Calculated properties

tetragonal B2 Ca1 F8 (space group I-4m2); PBE0; volume per atom: 12.6 Å3/atom; vs experiment: B2 Ca1 F8 (Pbca): volume 12.56 Å³/atom (diffraction)
tetragonal Hg4 S1 Se2 Te1 (space group I-42m); r2SCAN+rVV10; volume per atom: 29.4 Å3/atom